Calculated properties

r2SCAN+rVV10 gives C4H4FN3O (#14) a cell volume per atom of 9.1 Å³ per atom. As measured, it has a volume of 9.46 Å³/atom (150 K, diffraction).

r2SCAN+rVV10 predicts that Cs3WS4 (#62) has a cell volume per atom of 34.5 Å³ per atom.

DFT-r2SCAN predicts that AgIn5Ga2 (#63) has a cell volume per atom of 23.4 Å³ per atom.

DFT-r2SCAN gives RbTbO2 (#166) a cell volume per atom of 17.3 Å³ per atom.